DFT results

* Bi in P-3m1, no. 164: r²SCAN density 8.63 g/cm³, cohesive energy 2.24 eV/atom, states at Fermi level 0.125 per eV per atom [experiment: Bi (R-3m): cohesive energy 209.6 kJ/mol (enthalpy of atomisation); Bi (phase not stated): density 9.8 g/cm³ (solid phase)]
* BCoFe2 in I-4, no. 82: r²SCAN largest atomic moment 2.64 μB, magnetisation 1.92 T, size of the spin polarisation at Fermi level 44 %, lead of parallel spins over the best other order 98 meV per magnetic atom
* beta-O3Te: GGA-PBE volume 12.2 Å³ per atom [experiment: volume 11.27 Å³/atom (diffraction)]
* MgO6ReSr2 in C2/m, no. 12: GGA-PBE largest atomic moment 0.44 μB, magnetisation 0.09 T, size of the spin polarisation at Fermi level 95 %, lead of parallel spins over the best other order 14 meV per magnetic atom
* Cl5FeK3 in C2/c, no. 15: r2SCAN+U+rVV10 energy of formation -1.86 eV per atom
* Fr9Mn2O2F9 in I4/mmm: r2SCAN+U density 6.90 g/cm³, energy above competing phases 39 meV/atom
* CsO8P3 in P1, no. 1: r²SCAN net moment 0.00 μB per atom
* orthorhombic GaLiS2: HSE theoretical band gap 4.31 eV [experiment: band gap 4.15 eV]